Calculated properties

## Ni3Sn2 in Pnma, +2% biaxial strain in the (001) plane
PET-MAD-S 1.6 (machine-learned potential) results
average volume per atom: 15 Å³/atom

## Ag in Im-3m
PBE results
average volume per atom: 18 Å³/atom
measured: Ag (Fm-3m): volume = 17.06 Å³/atom (diffraction)

## V2CrTa3C6 in C2/m, +2.4% biaxial strain in the (100) plane
PBEsol results
magnetic moment per atom: 0.1 μB per atom

## NbN in Fm-3m
BLYP results
remark: doubtful
mean Fermi speed: 7.505 10⁵ m/s

## Ta3Nb4N7 in I4/mmm, I4/mmm order with 57% unlike pairs
TPSS results
density of states within about 0.4 eV of the Fermi energy: 0.444 states/eV per atom

## In5N2P3 in Cm, (11-20) biaxial strain, ε∥ = -3%, ε⊥ = 0
BLYP results
calculated electronic band gap: 0.0 eV

## WMoSe4, sheet, +2% biaxial strain in its plane
PBEsol results
average electron effective mass: 0.38 m_0

## BiP3Se2Te4 in Imm2
PW91 results
density of states within about 0.2 eV of the Fermi energy: 0.505 states/eV per atom

## θ-dinickel silicide in P63/mmc
SevenNet-0 (machine-learned potential) results
average volume per atom: 11 Å³/atom
measured: volume = 10.22 Å³/atom (diffraction)

## Y2Sc2BN5 in I4/mmm
PET-OMAD-S (machine-learned potential) results
average volume per atom: 12 Å³/atom

## ordered CdSnAs0.5P1.5 in Pc
r2SCAN results
density ρ: 4.969 g/cm^3
average distance from each atom to its closest neighbor: 2.523 Å
lattice parameter a: 7.246 Å
cell parameter along the b axis: 8.452 Å
cell length c: 8.449 Å
angle between the a and c axes of the conventional cell: 125.5 °

## sodium hydrosulfide in Pbcm
LDA results
average volume per atom: 15 Å³/atom